{"formula": "BiN2F5", "sg": "Immm, no. 71", "case": "+3% equibiaxial strain in (100)", "xc": "HSE06+D3", "lattice constant a [Å]": 4.266, "lattice constant b [Å]": 7.861, "lattice constant c [Å]": 9.295, "density [g/cm³]": 3.537, "mean distance to the nearest neighbour [Å]": 1.766, "shortest distance from Bi to its first shell of neighbours [Å]": 1.958}
{"formula": "ScSb", "sg": "Pm-3m", "expt.": "ScSb (Fm-3m): volume 24.87 Å³/atom (diffraction)", "xc": "MS-PBEl", "volume [Å³ per atom]": 23.8}
{"formula": "In2GaBNP3", "sg": "P1, no. 1", "case": "+2% equibiaxial strain in (010)", "xc": "HSE06", "lattice constant a [Å]": 5.379, "lattice constant b [Å]": 5.230, "lattice constant c [Å]": 6.246, "density [g/cm³]": 4.840, "mean distance to the nearest neighbour [Å]": 1.978, "shortest distance from In to its first shell of neighbours [Å]": 2.238}
{"formula": "ordered Cs1.5Rb0.5KP", "sg": "P3m1, no. 156", "xc": "HSE06", "density [g/cm³]": 3.123, "mean distance to the nearest neighbour [Å]": 3.538, "lattice constant a [Å]": 5.827, "lattice constant c [Å]": 11.29, "mean distance from the P site to its 11 nearest neighbours [Å]": 3.703}